In2GaP2As (Imm2) by DFT (r2SCAN) => volume 25 Å³ per atom
Ta3VO10 (Pmm2) by DFT (PBE) => volume 12 Å³ per atom
wurtzite CdS (P63mc) by DFT (PBE) => volume 26 Å³ per atom; vs experiment: volume 25.12 Å³/atom (diffraction)
RuS2 (Pnnm) by DFT (PBEsol) => volume 15 Å³ per atom; vs experiment: RuS2 (Pa-3): volume 14.72 Å³/atom (diffraction)
ScSb3Se4Te2 (R3m) by PBE+D3(BJ) => volume 27 Å³ per atom
L12 TaRh3 (Pm-3m) by PW91 => volume 15 Å³ per atom; vs experiment: volume 14.38 Å³/atom (diffraction)
CuSn3O4 (P4mm), +0.8% biaxial strain in the (001) plane by PBE+D3(BJ) => volume 17 Å³ per atom
ordered Ge0.75Si0.25O2 (C2/m) by rigid-ion Morse (force field) => volume 9 Å³ per atom
CuCr4FeS8 (F-43m) by DFT (PBE) => volume 17 Å³ per atom; vs experiment: volume 17.36 Å³/atom (diffraction)
ZrGeTiSiS8 (I-4m2), at 10 GPa by PW91 => volume 20 Å³ per atom
indium antimonide-I by PW91 => volume 36 Å³ per atom; vs experiment: volume 33.85 Å³/atom (diffraction)
TiMo (Pmm2) by PET-MAD-S 1.6 (machine-learned potential) => volume 16 Å³ per atom
ordered Zr0.5Ti0.5Se2 (P2/m), biaxially strained by -1.5% in the (100) plane by r2SCAN+D3(BJ) => volume 23 Å³ per atom; vs experiment: unstrained Zr0.5Ti0.5Se2 (P2/m): volume 23.13 Å³/atom (diffraction)
zinc oxide (ZnO) (F-43m), biaxially strained by -2% in the (111) plane by RPBE => volume 13 Å³ per atom; vs experiment: unstrained ZnO (P63mc): volume 11.90 Å³/atom (293 K, diffraction)
CaAgAs (P-62m), biaxially strained by +1.6% in the (0001) plane by DFT (PBE) => volume 22 Å³ per atom; vs experiment: unstrained CaAgAs (P-62m): volume 21.32 Å³/atom (diffraction)
CoFe (R-3m) by DFT (PBEsol) => volume 11 Å³ per atom; vs experiment: CoFe (Pm-3m): volume 11.66 Å³/atom (diffraction)
ordered In0.5Ga0.5S (P-6m2), uniaxial [1-100] strain of -2.25% by PET-OMAD-S+D3(BJ) (machine-learned potential) => volume 22 Å³ per atom
Al3P2As (P3m1) by SevenNet-l3i5+D3(BJ) (machine-learned potential) => volume 21 Å³ per atom
SiGe (P3m1) by DFT (PBEsol) => volume 21 Å³ per atom
dicobalt silicide (Co2Si) (P63/mmc), at 3 GPa by DFT (PBE) => volume 11 Å³ per atom; vs experiment: Co2Si (Pnma) at ambient pressure: volume 10.89 Å³/atom (diffraction)
alpha-magnesium orthosilicate, at 2.5 GPa by PET-OMat-S+D3(BJ) (machine-learned potential) => volume 10 Å³ per atom; vs experiment: Mg2SiO4 (Pnma) at ambient pressure: volume 10.37 Å³/atom (298 K, diffraction)
RuTa3O8 (Cmmm) by DFT (PBE) => volume 12 Å³ per atom
potassium iodate (KIO3) (P1) by DFT (PBE) => volume 19 Å³ per atom; vs experiment: volume 17.78 Å³/atom (diffraction)
NaLiTaNbO6 (R3), biaxially strained by -1% in the (10-10) plane by DFT (PBE) => volume 12 Å³ per atom